DFT results

crystal, symmetry, functional, V/N [Å³/atom], experimental value
AuCoZr2, "P4/mmm, tetragonal", r2SCAN meta-GGA, 18.3, -
Sr4N2Se, Cmcm, r2SCAN meta-GGA, 24.1, -
GeLaNRu, "P4/nmm, tetragonal", r2SCAN meta-GGA, 17.4, -
C8H18Cd2Cl4N2O6, "P2_1/c, monoclinic", r2SCAN+rVV10, 10.4, -
Ca2Fe3O24P6Sb, "R3, rhombohedral", r2SCAN+U, 12.9, -
K5Np3O12, "P-62m, hexagonal", r2SCAN meta-GGA, 17.2, -
La2MgNi3Sn4, P-4m2, r2SCAN meta-GGA, 21.6, -
CsLi4RbSb2, "Pmm2, orthorhombic", r2SCAN+rVV10, 30.3, -
LaNi9Si3, "C2/m, monoclinic", r2SCAN meta-GGA, 12.2, -
BaEu2NiO5, "Immm, orthorhombic", r2SCAN+U, 14.2, volume 14.24 Å³/atom (diffraction)
Ti6SnBi, Pm-3, r2SCAN meta-GGA, 18.5, -
NiRh4Ga3, R-3m, r2SCAN meta-GGA, 13.2, -